First-principles data

Q: What does WC give for C15 Al₂Sc (space group Fd3̄m, cubic) (remark: without LO-TO splitting)?
A: The maximum zone-center phonon frequency (no LO-TO splitting) is 483 cm⁻¹.

Task: estimate the DFT-PBE result for ordered Sc₀.₂₅In₀.₅Ga₀.₂₅N (space group Cm, monoclinic) (constrained to the AlIn₂GaN₄ lattice) (remark: without LO-TO splitting).
Answer: maximum zone-center phonon frequency (no LO-TO splitting) 670 cm⁻¹

Q: What does PET-OMat-S (machine-learned potential) give for NiAs-type scandium monotelluride ((0001) in-plane biaxial strain of +3%) (remark: without LO-TO splitting)?
A: The maximum zone-center phonon frequency (no LO-TO splitting) is 221 cm⁻¹.

Q: What does MACE-MPA-0 (machine-learned potential) give for CsV2P2 (space group I4/mmm) (remark: without LO-TO splitting)?
A: The maximum zone-center phonon frequency (no LO-TO splitting) is 348 cm⁻¹.

Q: What does DFT-PBEsol give for ordered ZnS₀.₇₅Se₀.₂₅ (space group P3m1, trigonal) ((112̄0) in-plane biaxial strain of +0.5%) (remark: without LO-TO splitting)?
A: The maximum zone-center phonon frequency (no LO-TO splitting) is 331 cm⁻¹.

Task: estimate the MACE-MPA-0 (machine-learned potential) result for Li₈O₃S (space group P4̄2m, tetragonal) (remark: without LO-TO splitting).
Answer: maximum zone-center phonon frequency (no LO-TO splitting) 764 cm⁻¹

Task: estimate the DFT-PBE result for ordered Sn₀.₁₂₅Si₀.₃₇₅Ge₀.₅ (space group P4̄3m, cubic) ((001) plane strained biaxially by +2%, remaining dimensions unchanged) (remark: without LO-TO splitting).
Answer: maximum zone-center phonon frequency (no LO-TO splitting) 353 cm⁻¹

Task: estimate the DFT (LDA) result for ordered Hg₀.₅Zn₀.₅Se (space group P3m1, trigonal) (remark: without LO-TO splitting).
Answer: maximum zone-center phonon frequency (no LO-TO splitting) 218 cm⁻¹

Q: What does DFT-PBEsol give for AlBN2 (space group P3m1) (remark: without LO-TO splitting)?
A: The maximum zone-center phonon frequency (no LO-TO splitting) is 1020 cm⁻¹.

Q: What does WC give for a sheet of ScSbSe2Te (+2% biaxial strain in its plane) (remark: without LO-TO splitting)?
A: The maximum zone-center phonon frequency (no LO-TO splitting) is 244 cm⁻¹.

Task: estimate the PET-OMat-S (machine-learned potential) result for WMo2 (space group P-3m1) (+3% uniaxial strain along [0001]) (remark: without LO-TO splitting).
Answer: maximum zone-center phonon frequency (no LO-TO splitting) 232 cm⁻¹

Q: What does PBE+D3(BJ) give for MgSnO₂ (space group P4mm, tetragonal) (remark: without LO-TO splitting)?
A: The maximum zone-center phonon frequency (no LO-TO splitting) is 592 cm⁻¹.

Task: estimate the DFT-PBE result for Ga₃GdO₆ (space group Cm, monoclinic) (constrained to the InGa₃O₆ lattice) (remark: without LO-TO splitting).
Answer: maximum zone-center phonon frequency (no LO-TO splitting) 780 cm⁻¹

Q: What does MACE-MPA-0 (machine-learned potential) give for CsPbClI2 (space group P4/mmm) (remark: without LO-TO splitting)?
A: The maximum zone-center phonon frequency (no LO-TO splitting) is 96 cm⁻¹.

Task: estimate the PET-MAD-S 1.6+D3(BJ) (machine-learned potential) result for Ga4TeSe3 (space group P3m1) (-3% biaxial strain in the (0001) plane, other dimensions held) (remark: without LO-TO splitting).
Answer: maximum zone-center phonon frequency (no LO-TO splitting) 317 cm⁻¹

Q: What does MACE-MPA-0 (machine-learned potential) give for CoFe₂Ni (space group I4/mmm, tetragonal) (remark: without LO-TO splitting)?
A: The maximum zone-center phonon frequency (no LO-TO splitting) is 223 cm⁻¹.

Q: What does PET-OMAD-S+D3(BJ) (machine-learned potential) give for VTaO₅ (space group Pmn2₁, orthorhombic) ((010) in-plane biaxial strain of +0.8%) (remark: without LO-TO splitting)?
A: The maximum zone-center phonon frequency (no LO-TO splitting) is 991 cm⁻¹.

Task: estimate the DFT-PBE result for Ta₂NbO₆ (space group P3̄m1, trigonal) ((0001) in-plane biaxial strain of +2.4%) (remark: without LO-TO splitting).
Answer: maximum zone-center phonon frequency (no LO-TO splitting) 579 cm⁻¹

Q: What does DFT-PBEsol give for ordered Al₀.₂₅In₀.₅Ga₀.₂₅As (space group P4̄2m, tetragonal) (+0.8% uniaxial deformation along [001]) (remark: without LO-TO splitting)?
A: The maximum zone-center phonon frequency (no LO-TO splitting) is 334 cm⁻¹.

Q: What does SevenNet-l3i5 (machine-learned potential) give for TiSnPb₂O₆ (space group R3m, rhombohedral) (remark: without LO-TO splitting)?
A: The maximum zone-center phonon frequency (no LO-TO splitting) is 737 cm⁻¹.

Q: What does GFN1-xTB (tight binding) give for Ga7As6Sb (space group I-4m2) (remark: without LO-TO splitting)?
A: The maximum zone-center phonon frequency (no LO-TO splitting) is 244 cm⁻¹.

Q: What does MACE-MPA-0 (machine-learned potential) give for cubic caesium lead bromide (remark: without LO-TO splitting)?
A: The maximum zone-center phonon frequency (no LO-TO splitting) is 80 cm⁻¹.

Q: What does DFT-PBE give for Ru₂MoTi (space group P4/mmm, tetragonal) (remark: without LO-TO splitting)?
A: The maximum zone-center phonon frequency (no LO-TO splitting) is 276 cm⁻¹.

Task: estimate the DFT-PBE result for TaAg3 (space group Pm-3m) (remark: without LO-TO splitting).
Answer: maximum zone-center phonon frequency (no LO-TO splitting) 129 cm⁻¹

Task: estimate the DFT-PBE result for HfZrO4 (space group Cmmm) (+3% uniaxial strain along [001]) (remark: without LO-TO splitting).
Answer: maximum zone-center phonon frequency (no LO-TO splitting) 758 cm⁻¹

Task: estimate the SevenNet-l3i5 (machine-learned potential) result for Th3Si2 (space group P4/mbm) (remark: without LO-TO splitting).
Answer: maximum zone-center phonon frequency (no LO-TO splitting) 310 cm⁻¹

Task: estimate the DFT-PBEsol result for ordered Sn₀.₁Ge₀.₈Si₀.₁ (space group Cm, monoclinic) (remark: without LO-TO splitting).
Answer: maximum zone-center phonon frequency (no LO-TO splitting) 376 cm⁻¹

Q: What does PET-OMAD-S (machine-learned potential) give for WHf₃Ge₃Si₅ (space group P2, monoclinic) (remark: without LO-TO splitting)?
A: The maximum zone-center phonon frequency (no LO-TO splitting) is 369 cm⁻¹.

Task: estimate the PET-MAD-S 1.6 (machine-learned potential) result for PbZnSe2 (space group R-3m) (remark: without LO-TO splitting).
Answer: maximum zone-center phonon frequency (no LO-TO splitting) 171 cm⁻¹

Task: estimate the PET-OMat-S (machine-learned potential) result for ordered In₀.₅Al₀.₅BN₂ (space group Pm, monoclinic) (remark: without LO-TO splitting).
Answer: maximum zone-center phonon frequency (no LO-TO splitting) 1135 cm⁻¹

Task: estimate the DFT-PBEsol result for BCT-zinc monoxide (-0.75% uniaxial deformation along [100]) (remark: without LO-TO splitting).
Answer: maximum zone-center phonon frequency (no LO-TO splitting) 572 cm⁻¹
In experiments on unstrained ZnO (P63mc), the highest zone-centre phonon is 551.7 cm⁻¹ (single crystal, 10 K, inelastic neutron scattering).

Task: estimate the MACE-MPA-0+D3(BJ) (machine-learned potential) result for ordered Sc₀.₆In₀.₄N (space group R3̄m, rhombohedral) ((0001) in-plane biaxial strain of -0.75%) (remark: without LO-TO splitting).
Answer: maximum zone-center phonon frequency (no LO-TO splitting) 578 cm⁻¹